WAl4 in I4/m; PBE; density of states within about 0.4 eV of the Fermi level 0.459 states/eV per atom
In6P3As2Sb in P-4m2, neutral As_In (site 1 of 3), vs. pure elements, 24 atoms/cell; PET-OMAD-S (machine-learned potential); formation energy 1.67 eV
WC-type TaC(11-20) slab, 7.6-Å-thick slab; PBEsol; work function 4.05 eV; vs measured: TaC (Fm-3m): work function = 4.38 eV
WTiIr2O8 in Immm; PBEsol+U; density of states within about 0.4 eV of the Fermi level 0.318 states/eV per atom
Cs12BiSb3 in Pm-3m; PBE; density 4.348 g/cm³; mean distance to the nearest neighbour 4.054 Å; lattice constant a 9.392 Å; mean distance from Sb to its 8 nearest neighbours 4.058 Å; mean distance from Bi to its 8 nearest neighbours 4.092 Å
Sn2Pt2Se3S5, sheet; r²SCAN (remark: doubtful); electron affinity 4.83 eV
ZnIn2S4 in I41/amd, Li_Zn, 1 out of 4; PBEsol (remark: doubtful: the moment doesn't fit the electron count, so bands are partly filled on this k-mesh); net spin moment of the cell 0.772 μB; largest spin moment on one atom 0.041 μB
MoAsBr, Cl_Br in a sheet, 1 out of 12; PET-OMat-S (machine-learned potential); substitution energy -0.64 eV
Si2GeC in Cm; PBEsol; volume 15.0 Å³/atom
SnPtS2Se2, sheet; PBEsol; hole mass (harmonic mean over directions) 0.369 m_e
KO3Cl(100) slab in Pnma, 20.7-Å-thick slab; PBEsol; ionization energy 6.53 eV
AgInTe2 in R3m; PBEsol; theoretical band gap 0.00 eV; vs measured: AgInTe2 (chalcopyrite, I-42d): band gap = 0.96 eV
Cs2Al2SO3 in R-3m; PBE; formation energy -2.21 eV/atom
ZnAl3C3(11-20) slab in R3m, 8.4-Å-thick slab; r²SCAN; work function 4.95 eV
LiAlO2 in P41212, (001) surface, 9.4 Å film; PBE; surface energy 1.58 J/m2
Ga7As3Sb4 in Cm, Ge_Ga (site 7 of 7), 14.3% Ge-doped; r²SCAN (remark: doubtful: the k-mesh, or the interpolation on it, may be too coarse); lattice constant a 18.09 Å; lattice constant b 4.338 Å; lattice constant c 10.19 Å; mean distance from the doped site to its 4 nearest neighbours 2.556 Å; change in volume per atom 1.827 %
zinc-blende HgSe(110) slab in F-43m, 8.9-Å-thick slab; HSE06; electron affinity 4.60 eV
InGa3Te2Se2 in P3m1, Sb_Te (next to 3 In), 1 out of 8; PBE+D3(BJ) (remark: doubtful: the moment doesn't fit the electron count, so bands are partly filled on this k-mesh); net spin moment of the cell 0.554 μB; largest spin moment on one atom 0.122 μB
CoFe(001) slab in Imma, 15.9-Å-thick slab; r²SCAN; net magnetic moment 2.32 μB/atom
Ga2TeSe in P-3m1, sheet, layer number N = 1; HSE06@PBE; theoretical smallest direct gap 1.907 eV; vs measured: GaTe0.5Se0.5 (alloy, monoclinic, C2/m): band gap = 1.8 eV (nanostructure, photoluminescence)
NbSi2C3 in I-4m2; SCAN; density of states within about 0.4 eV of the Fermi level 0.374 states/eV per atom
δ-GaSe, sheet, 4-layer stack; PBE+D3(BJ); ionization energy 5.24 eV; vs measured: GaSe (P-6m2): ionisation energy = 5.4 eV (ultraviolet photoemission in ultrahigh vacuum)
MgZn5O6 in P3m1, N_O (site 2 of 6), 1 out of 18; PBEsol; substitution energy 4.40 eV
BiSb3Te6 in Cm; rev-vdW-DF2 (remark: doubtful: it includes the strain energy of another functional's geometry); formation energy -0.09 eV/atom
TiTaC2 in R-3m, (11-20) surface, 9.3 Å film; rev-vdW-DF2; density of states within about 0.2 eV of the Fermi level 0.379 states/eV per atom
SnSi3O8 in C2/m, neutral V_O (next to 2 Si and 1 Sn), simulation box of 48 atoms; rVV10; theoretical widest gap near the Fermi level 3.312 eV; theoretical gap between filled and empty levels 3.312 eV
LaCu2Si2(100) slab in I4/mmm, 4.1-Å-thick slab; PBEsol; theoretical band gap 0.00 eV; vs measured: bulk LaCu2Si2 (ThCr2Si2 type, I4/mmm): band gap = 0 eV (a metal, no gap)
stannite Cu2HgSiTe4, B_Si, 1 out of 4; LDA (remark: doubtful: it includes the strain energy of another functional's geometry); substitution energy 0.96 eV
AlIn3Ga2P2Sb4 in C2; r²SCAN; highest zone-centre vibration of the computed cell 364.3 cm⁻¹; energy of mixing from In2GaPSb2 and Al2GaPSb2 in the I-4m2 structure 0.098 meV/atom
Hf2SnS6 in C2/m, sheet, layer number N = 1; r2SCAN+D3(BJ); theoretical smallest direct gap 2.014 eV
In2Al3P2As3 in R3m, neutral In-on-As antisite (site 1 of 3), 30-atom cell; PBEsol; mean outward shift of the defect site's first shell of neighbours 0.100 Å; largest shift of a host atom 0.353 Å
GaAlSb2 in Pmc21; PBE+D3(BJ); theoretical band gap 0.42 eV